Simulation summary

DFT-r2SCAN gives layered lithium cobalt oxide a lowest optical vibration at Γ of 248 cm⁻¹ and a highest vibration at Γ, without the longitudinal shift of 609 cm⁻¹. When LiCoO2 (R-3m) is measured, the highest zone-centre phonon is 595 cm⁻¹ (rhombohedral layered, Raman spectroscopy).

PBEsol, quasi-harmonic to first order predicts that RuPd3Al4 intermetallic (space group Im-3m) has a mean linear thermal expansion at 300 K by PBEsol of 11.4 10⁻⁶/K, a mean linear thermal expansion from 300 to 1000 K by PBEsol of 12.2 10⁻⁶/K, a mean Grüneisen parameter at 300 K by PBEsol of 2.21 and a thermal pressure coefficient at 300 K by PBEsol of 6.15 MPa/K.

r2SCAN+rVV10 gives YNi3B2 (space group P6/mmm) a volume of 10.9 Å³/atom.

DFT-r2SCAN gives NaIn(OH)4 (space group P1) a density of 3.55 g/cm³, an energy above competing phases of 25 meV/atom and a cohesive energy of 3.79 eV/atom.

DFT-r2SCAN gives ScNbO4 (space group I41/amd) a volume of 13.0 Å³/atom.

DFT-r2SCAN gives MgNb2B6 (space group P6/mmm) a volume of 9.4 Å³/atom.

DFT-r2SCAN gives shandite-type Pd3Pb2Se2 a resistivity at 300 K of 127.5 μΩ cm.

DFT-r2SCAN predicts that SrZnSi2O6 (space group C2/c) has a formation energy of -2.86 eV/atom.